We ran DFT-PBEsol on TlNaH₂O₂ [Pm] and found that its hole effective mass (harmonic mean over directions) is 0.760 m_e.

We ran PBE+D3(BJ) on TaPtS₄ [P2/m] and found that its density ρ is 7.308 g cm⁻³, its ⟨dNN⟩ is 2.425 Å, its unit cell dimension a is 5.490 Å, its unit cell dimension b is 3.495 Å, its cell length c is 5.973 Å and its lattice angle β of the conventional cell is 90.50 °.

When HfVO₄ [Pmn2₁] is calculated with DFT-PBE, the DOS within ~0.4 eV of EF is 0.312 states/eV per atom, the spin polarisation of the electronic states near the Fermi level is 96.93 % and the largest on-site spin moment is 1.126 μB.

We ran rev-vdW-DF2 on HfWS₄ [C2/m] and found that its density ρ is 6.977 g cm⁻³, its ⟨dNN⟩ is 2.458 Å, its unit cell dimension a is 13.06 Å, its unit cell dimension b is 3.384 Å, its cell length c is 5.896 Å and its lattice angle β of the conventional cell is 116.3 °.

In the lab, CaZn2Sb2 (P-3m1) at ambient pressure shows a volume of 25.50 Å³/atom (diffraction). We ran DFT (r2SCAN) on CaZn2Sb2 [P-3m1] (at 1.5 GPa) and found that its V/N is 24.8 Å³/atom.

We ran PET-OMAD-S (machine-learned potential) on ordered Si₀.₅Ge₀.₅ [P3̄m1] and found that its bulk elastic modulus is 76 GPa.

We ran PET-OMAD-S (machine-learned potential) on Mg₂AuAg [Fm3̄m] and found that its minimum optical phonon frequency ω_min at the Γ point (imaginary modes negative) is 76.20 1/cm.

We ran DFT-PBEsol on HfTiSiGe [Pm] (-3% biaxial strain in (001), no Poisson relaxation) (remark: doubtful) and found that its strain energy is 34.54 meV/atom.

When NaAgCl₂ [R3̄m] is calculated with DFT (r2SCAN), the V/N is 21.6 Å³/atom.

When TaSbO₅ [Pmmm] is calculated with DFT (LDA), the computed band gap is 0.56 eV.

We ran DFT-PBE on Pd₂NiAg₂Cu₇ [Pmm2] and found that its computed band gap is 0.00 eV.

When double perovskite Cs2AgInF6 [Fm-3m] is calculated with DFT-PBEsol, the V/N is 18.3 Å³/atom.

We ran r²SCAN+rVV10 on SnReS4 [P2/m] (at 4 GPa) and found that its first-shell Sn bond distance (max.) is 2.572 Å and its volumetric strain is -7.625 %.

We ran DFT-PBE on V6GeSi [Pm-3] (+1.2% uniaxial strain along [001]) and found that its DOS within ~0.2 eV of EF is 1.415 states/eV per atom, its strain energy is 0.780 meV/atom and its axial stress under uniaxial loading (tensile positive) is 2.075 GPa.

Experiment gives Ni3Al (Pm-3m) a bulk modulus of 179 GPa (from single-crystal elastic moduli). We ran DFT-PBEsol on γ′-Ni3Al [Pm-3m] and found that its bulk elastic modulus is 203 GPa.

We ran PET-OMat-S (machine-learned potential) on Sc₂GaN₃ [I4/mmm] (ε_[001] = -1.2%, uniaxial) and found that its minimum optical phonon frequency ω_min at the Γ point (imaginary modes negative) is -79.32 1/cm.

When SrPbSn₂O₆ [P4/mmm] is calculated with DFT (LDA), the V/N is 13.3 Å³/atom.

We ran DFT (LDA) on Cd₆Se₅Te [R3] and found that its unit cell dimension a is 7.454 Å, its cell length c is 21.12 Å, its density ρ is 5.866 g cm⁻³ and its ⟨dNN⟩ is 2.621 Å.

We ran PET-OMat-S (machine-learned potential) on Nb₃WO₈ [Cmmm] and found that its G_VRH is 91.20 GPa, its Young's modulus (Voigt–Reuss–Hill average) is 240.0 GPa, its Voigt-Reuss-Hill Poisson ratio ν_VRH is 0.316, its longitudinal wave velocity of the polycrystalline aggregate is 7.167 km/s, its shear sound speed (polycrystalline) is 3.717 km/s and its θD^el is 535.4 K.

We ran DFT-PBEsol on Mg₃Al₂N₄ [C2/c] (-0.75% biaxial strain parallel to (010)) and found that its V/N is 10.7 Å³/atom.

When AlGa₂P₃ [I4̄m2] (+3% biaxial strain in (001), no Poisson relaxation) is calculated with DFT-PBEsol, the minimum optical phonon frequency ω_min at the Γ point (imaginary modes negative) is 95.95 1/cm, the relative permittivity εr (electronic contribution, averaged over directions) is 10.24 and the directionally averaged long-wavelength refractive index is 3.200.

We ran DFT-PBE on ordered Mg₀.₅Hg₀.₅S [R3m] and found that its C13 is 35.00 GPa, its C33 is 84.73 GPa and its C44 is 14.98 GPa.

When Pd₃Ni₄Ge₄Si [I4mm] is calculated with PET-OMat-S (machine-learned potential) (remark: without LO-TO splitting), the highest phonon wavenumber at q = 0 (without LO–TO splitting) is 317 1/cm.

In the lab, unstrained PbSe (cubic, Fm-3m) shows a density of 8.15 g/cm³. When rock salt PbSe (+1.6% biaxial strain parallel to (001)) is calculated with DFT-PBE, the density ρ is 7.706 g cm⁻³, the ⟨dNN⟩ is 3.096 Å, the shortest center-to-vertex distance in the Se coordination polyhedron is 3.096 Å, the first-shell Se bond distance (max.) is 3.156 Å and the out-of-plane strain normal to (001) is -0.339 %.

We ran revTPSS on W₂MoSi₆ [Fmmm] (remark: doubtful) and found that its DOS within ~0.2 eV of EF is 0.077 states/eV per atom.

We ran r²SCAN+rVV10 on ordered NiSi₀.₂₅Ge₀.₇₅ [Pm] and found that its computed band gap is 0.00 eV.

We ran DFT (r2SCAN) on Ge₂Sb₂SeSTe₃ [Cm] (at 2 GPa) and found that its V/N is 28.0 Å³/atom.

When ordered Ge₀.₅Si₂.₅N₄ [R3̄m] (-0.75% biaxial strain parallel to (0001)) is calculated with GFN1-xTB (tight binding), the strain energy is 1.748 meV/atom and the half-trace of the in-plane stress tensor (compression negative) is -4.143 GPa.

In experiments on B2O3 (P3121), the refractive index is 1.648 (hexagonal, at 589 nm) and the size of the birefringence is 0.033 (hexagonal). When B₂O₃-I is calculated with DFT-PBEsol, the minimum optical phonon frequency ω_min at the Γ point (imaginary modes negative) is 112.2 1/cm, the relative permittivity εr (electronic contribution, averaged over directions) is 2.893, the directionally averaged long-wavelength refractive index is 1.701 and the optical birefringence (extraordinary minus ordinary) is -0.018.

When TaP₄ [P4/mmm] is calculated with DFT (LDA), the DOS within ~0.4 eV of EF is 0.379 states/eV per atom.

When Zr6TiGeO16 [C2] (-3.6% biaxial strain in the (001) plane) is calculated with SevenNet-l3i5+D3(BJ) (machine-learned potential), the strain energy is 17.78 meV/atom and the half-trace of the in-plane stress tensor (compression negative) is -8.121 GPa.

When ZrVS₄ [P6̄m2] is calculated with HSE03, the net magnetic moment μ is 0.18 μB per atom.